1. WHfSTe3 in P3m1, no. 156, at the lattice parameters of WMoSTe3: rev-vdW-DF2 mean density of states in a window of roughly ±0.2 eV centred on E_F 0.477 states/eV per atom
2. H2HgSnO4 in Pmc21, no. 26: DFT (r2SCAN) crystal density 7.214 g/cm^3, mean nearest-neighbour distance 1.439 angstrom, lattice parameter a 3.272 angstrom, b-axis length 4.915 angstrom, unit-cell parameter c 11.03 angstrom, mean distance between the tin site and the 6 closest atoms 2.095 angstrom
3. HfTaSi4 in F222: PET-OMAD-S (machine-learned potential) lowest optical phonon frequency at Γ (imaginary shown as negative) 125.6 1/cm
4. h-boron nitride in P63/mmc, no. 194, uniaxial strain ∥ [0001]: +0.75%: rev-vdW-DF2 (remark: without LO-TO splitting) highest-frequency Γ mode without LO–TO splitting 1345 1/cm [expt.: unstrained BN (hexagonal, AA' stacking, P63/mmc): highest zone-centre phonon 1366 cm⁻¹ (Raman spectroscopy)]
5. In2TeN in Imma, no. 74: DFT (r2SCAN) atomic volume 28.6 Å3/atom
6. iron monosilicide in P63/mmc, no. 194, wurtzite input cell: MACE-MPA-0 (machine-learned potential) heat of formation 0.22 eV per atom [expt.: FeSi (P213): formation enthalpy -18.38 kcal/mol (298 K)]
7. ordered Ta0.25Nb0.75SSe in P3m1, no. 156: DFT (PBE) calculated E_gap 0.00 eV
8. GaAl3N4 in Cm: DFT (PBEsol) lowest optical phonon frequency at Γ (imaginary shown as negative) 182.4 1/cm, relative permittivity ε_r (electronic contribution, averaged over directions) 4.838, n_avg (long-wavelength limit, mean over directions) 2.200
9. MnFeGa4O8 in F-43m, at 9 GPa: SevenNet-0 (machine-learned potential) atomic volume 10.6 Å3/atom
10. AlBN2 in R3m, no. 160, +2% biaxial strain parallel to (0001), zero out-of-plane strain: DFT (PBEsol) (remark: without LO-TO splitting) highest-frequency Γ mode without LO–TO splitting 1007 1/cm
11. ordered AlAs0.5Sb0.5 in R3m, no. 160: PBEsol+D3 average electron effective mass 0.10 mₑ
12. TiNbCN in P4/mmm, no. 123, at the lattice parameters of HfNbCN: DFT (PBEsol) lowest optical phonon frequency at Γ (imaginary shown as negative) 197.3 1/cm
13. ordered Ge0.25Sn0.375Si0.375 in R3m, no. 160, under 0.5 GPa: DFT (PBEsol) relative volume variation -0.768 %
14. InBSeF4 in F-43m, no. 216: DFT (PBE) heat of formation -1.95 eV per atom
15. Y3CdAlS7 in P63, no. 173: PET-MAD-S 1.6 (machine-learned potential) single-crystal elastic constant C44 37.81 GPa, Voigt-Reuss-Hill Poisson ratio ν_VRH 0.252, longitudinal wave speed c_L in a polycrystal 5.033 km/s, polycrystalline shear wave velocity 2.898 km/s, θ_D from elastic constants 345.6 K
16. PbSiCTe in R3m, at 2 GPa: DFT (r2SCAN) lattice parameter a 3.781 angstrom, unit-cell parameter c 24.63 angstrom, crystal density 6.124 g/cm^3, mean nearest-neighbour distance 2.121 angstrom
17. La2LuAlO6 in P-6m2, no. 187: DFT (PBE) heat of formation -3.29 eV per atom
18. Sb2Ge2Se2S3 in P3m1, no. 156: rev-vdW-DF2 heat of formation -0.31 eV per atom
19. BaMg2PAs in P4mm, no. 99: DFT (PBEsol) heat of formation -0.86 eV per atom
20. CdCoTe2 in P-4m2: MACE-MPA-0 (machine-learned potential) θ_D from elastic constants 159.8 K
21. ordered Sn0.5Ge0.5Se, atomically thin sheet: rev-vdW-DF2 calculated E_gap 0.83 eV
22. HfZrTaN3 in P-3m1, no. 164: MACE-MPA-0 (machine-learned potential) single-crystal elastic constant C44 136.0 GPa, Voigt-Reuss-Hill Poisson ratio ν_VRH 0.344, longitudinal wave speed c_L in a polycrystal 6.044 km/s, polycrystalline shear wave velocity 2.945 km/s, θ_D from elastic constants 435.6 K
23. Ba2TiRuO6 in Amm2, no. 38, +1.5% biaxial strain parallel to (001): DFT (PBE) (remark: doubtful) magnetization M 0.07 μ_B/atom
24. ordered MgS0.5Se0.5 in P-4m2, no. 115: PET-MAD-S 1.6+D3(BJ) (machine-learned potential) (remark: without LO-TO splitting) highest-frequency Γ mode without LO–TO splitting 337 1/cm
25. rock-salt lithium iodide, under 2 GPa: DFT (PBEsol) relative permittivity ε_r (electronic contribution, averaged over directions) 4.574, n_avg (long-wavelength limit, mean over directions) 2.139, birefringence (n_e − n_o) 0.000 [expt.: LiI (Fm-3m) at ambient pressure: electronic permittivity 3.8 (tabulated), refractive index 1.955 (at 589 nm, 298 K)]
26. Rb3FeV2O8 in P-3m1: PBE+U atomic volume 16.7 Å3/atom
27. ordered Ga0.5Al0.5P0.5Sb0.5 in Pm, no. 6: DFT (PBE) calculated E_gap 0.38 eV
28. RuC2 in Pmmn, no. 59: DFT (PBE) calculated E_gap 0.00 eV
29. Ga3Al2N5 in R3m, +1.5% biaxial strain in the (0001) plane: r2SCAN+rVV10 orientationally averaged effective hole mass (harmonic average) 0.572 mₑ
30. SiWO5 in I4mm, no. 107: DFT (PBEsol) atomic volume 14.8 Å3/atom
31. KMgBi in P4/nmm, no. 129: HSEsol calculated E_gap 1.00 eV [expt.: band gap 0.02 eV (single crystal, 5.2 K, scanning tunnelling spectroscopy)]
32. ordered Si0.5Ge0.5 in P63/mmc, no. 194: SCAN (remark: doubtful: it includes the strain energy of another functional's geometry) total-energy difference E − E_R3m 426.3 meV atom⁻¹